PBEsol gives a substitutional nickel impurity at the palladium site (10-fold site) in CaPd₁₂ (space group P6/mmm, no. 191) (1 in 36) a D(E) averaged from about 0.4 eV below to about 0.4 eV above EF of 1.419 states/eV per atom, a spin polarization P close to the Fermi level of -3.66 % and a maximum spin magnetic moment on a single atom of 0.607 Bohr magnetons.

HSE06 gives a (101) slab of Ca₉In₄ (space group I4/m, no. 87) (14.7 Å film) a calculated electronic band gap of 0.00 eV.

r2SCAN gives Mn2Rh3Ge (space group P-3m1) (remark: without LO-TO splitting) a maximum zone-center phonon frequency (no LO-TO splitting) of 259 cm-1.

mBEEF predicts that Ag₃TeSe₄ (space group Pmn2₁, no. 31) has a D(E) averaged from about 0.4 eV below to about 0.4 eV above EF of 0.398 states/eV per atom.

r2SCAN gives Sn₅C₃Ge₂ (space group P3m1, no. 156) a length of lattice vector a of 3.837 Å and a length of lattice vector c of 16.23 Å.

LDA gives the (110) surface of Ni2B (space group Fm-3m) (8.5 Å film) a D(E) averaged from about 0.2 eV below to about 0.2 eV above EF of 0.405 states/eV per atom.

optB86b-vdW predicts that a substitutional tin impurity at the manganese site (5-fold site) in Mn₄N₃ (space group I4/mmm, no. 139) (1 in 20) has a D(E) averaged from about 0.4 eV below to about 0.4 eV above EF of 0.538 states/eV per atom, a spin polarization P close to the Fermi level of 34.19 %, a M_tot per cell of 0.851 Bohr magnetons and a maximum spin magnetic moment on a single atom of 3.300 Bohr magnetons.

HSE06 predicts that a substitutional nitrogen impurity at the phosphorus site (site 5 of 6) in TaNb₃AsP₃ (space group Cm, no. 8) (1 in 12) (remark: doubtful: it includes the strain energy of another functional's geometry) has a substitution energy E_sub of 1.85 eV.

SevenNet-l3i5 (machine-learned potential) predicts that Nb₅TaGe₄ (space group P4/m, no. 83) has a B0 of 163 GPa.

PET-OMat-S (machine-learned potential) predicts that a (001) slab of Mg₂YPd (space group Cmcm, no. 63) (16.5 Å film) has a surface energy σ of 0.88 J m⁻².

r2SCAN+D3(BJ) gives a neutral gallium vacancy defect (site 1 of 8) in Ga₈Se₃S₅ (space group P1, no. 1) (32-atom cell) a mean radial shift ⟨Δr⟩ of the defect's first neighbours (negative if inward) of 0.027 Å and a maximum displacement of a host atom from its unrelaxed position of 0.722 Å.

SevenNet-l3i5 (machine-learned potential) predicts that neutral oxygen in an interstitial position in CaAu₂ (space group Imma, no. 74) (24-atom cell, Ca-rich) has an E_form of -2.03 eV.

PBEsol gives Ge4SeTeS2 (space group Pm) a RI at 193 nm of 1.258 and a k at 193 nm of 2.400.

r2SCAN predicts that Mg₆Ir₂Rh (space group P-3m1, no. 164) has a volume per atom of 16.3 Å3/atom.

r2SCAN gives sinoite (disilicon dinitride oxide) a length of lattice vector a of 8.888 Å, a b of 5.502 Å and a length of lattice vector c of 4.856 Å. Measurements on Si2N2O (Cmc21) find a = 8.871, b = 5.491, c = 4.85 Å (diffraction, on the paper's own axes).

PBEsol predicts that MgLa2CoO6 (space group R-3) has a D(E) averaged from about 0.4 eV below to about 0.4 eV above EF of 0.391 states/eV per atom, a spin polarization P close to the Fermi level of -84.19 % and a maximum spin magnetic moment on a single atom of 0.737 Bohr magnetons.

PBEsol gives a substitutional palladium impurity at the iridium site in A15 Mo₃Ir (1 in 8) a D(E) averaged from about 0.4 eV below to about 0.4 eV above EF of 1.066 states/eV per atom.

SevenNet-l3i5 (machine-learned potential) predicts that In3GaAl2N4P2 (space group C2) has a B0 of 106 GPa.

HSE06 predicts that thallous triiodide (space group Pnma, no. 62) has a calculated smallest direct gap of 2.647 eV.

PET-OMat-S (machine-learned potential) predicts that a neutral iridium vacancy defect in Mg₄IrCu₃ (space group P4/mmm, no. 123) (32-atom cell, from the pure elements) has an E_form of 0.97 eV.

HSE06 predicts that a (001) slab of VMo₂ (space group I4/mmm, no. 139) (9.2 Å film) has a vacuum work function of 4.02 eV.

PBEsol gives the (100) surface of Tb2BiO2 (space group I4/mmm) (7.7 Å film) a mean distance to the closest neighbouring atom of 2.359 Å, a slab thickness between the outermost nuclei of 5.884 Å and a shortest interatomic distance of 2.112 Å.

r2SCAN gives a (11-20) slab of CaZn (space group R-3m, no. 166) (10.9 Å film) a mean distance to the closest neighbouring atom of 2.778 Å, a slab thickness between the outermost nuclei of 8.597 Å and a shortest interatomic distance of 2.464 Å.

PET-OMAD-S (machine-learned potential) gives a (101) slab of L10 VPt (15.4 Å film) a surface energy σ of 2.33 J m⁻².